Computed values

Compound & Space group & Case & Theory & Remark & net magnetic moment μ [Bohr magnetons per atom] & lab value \\
\hline
MnWB4 & Immm & - & HSE & - & 0.76 & - \\
Mn3FeRu2Ni3Ga3 & Imm2 & - & SCAN+rVV10 & - & 1.03 & - \\
NiCu3 & Pm-3m & lattice parameters set to NiPt3 values & HSE12s & - & 0.36 & - \\
ZrVI6 & P-31m & - & v2-sregTM & not the ground state & 0.38 & - \\
RuAlO4 & P21/c & - & PBEsol+SOC & - & 0.11 & - \\
Co2PtNiAl2 & P4mm & - & HSE & doubtful: the cell isn't fully relaxed & 0.54 & - \\
MgSm2Y & P4mm & - & HSE & - & 3.65 & - \\
manganese disulphide (MnS2) & R-3m & (0001)-plane biaxial strain: +1.2% & rVV10 & - & 0.99 & - \\
ZrMnPt & P4/nmm & - & MS1 & not the ground state & 1.52 & - \\
ZrVSe2Te2 & P3m1 & - & rSCAN & - & 0.20 & - \\
HfV2S4Se2 & P-3m1 & - & HISS & - & 0.26 & - \\
MgMn2Hg2Te5 & Imm2 & - & r²SCAN50 & not the ground state & 1.00 & - \\
PbFe2I6 & C2/m & lattice parameters set to PbMn2I6 values & HSE & - & 0.89 & - \\
Hf2Mn3Fe & R-3m & -1% [0001] uniaxial strain & optB86b-vdW & - & 0.55 & - \\
Mn2GeSiAs4 & I-4 & - & r²SCAN & not the ground state & 1.25 & - \\
Cs2MoF5 & P4/mmm & -0.75% biaxial strain in the (001) plane & GGA-PBEsol & not the ground state & 0.38 & - \\
cubic perovskite SrFeO3 & Pm-3m & +1.5% biaxial strain in the (110) plane & r²SCAN & - & 0.79 & unstrained SrFeO3 (Pm-3m): saturation moment per atom 0.7 μB (in a saturating field, 4 K, pulsed-field magnetization along [111]) \\
RuTiAl & I4mm & +6.75% shear deformation between [110] and [001] & PBEsol+SOC & - & 0.21 & - \\
TiFe4Pd & F-43m & on the lattice of ZrFe4Pd & r²SCAN & doubtful & 1.57 & - \\
Ge2NiCl6 & P-3 & - & MS1 & - & 0.22 & - \\
W3Fe & Cmmm & - & r²SCAN+rVV10 & - & 0.58 & - \\
Cr2NiPtN & P4/mmm & - & LDA & - & 0.76 & - \\
GdIr2Ga2 & I4/mmm & +2% uniaxial strain along [001], other dimensions held & GGA-PBEsol & - & 1.42 & - \\
L10 NiFe & P4/mmm & +1.2% shear deformation between [001] and [100] & GGA-PBEsol & - & 1.61 & unstrained Fe0.5Ni0.5 (alloy, Fm-3m): saturation moment per atom 1.65 μB (magnetisation) \\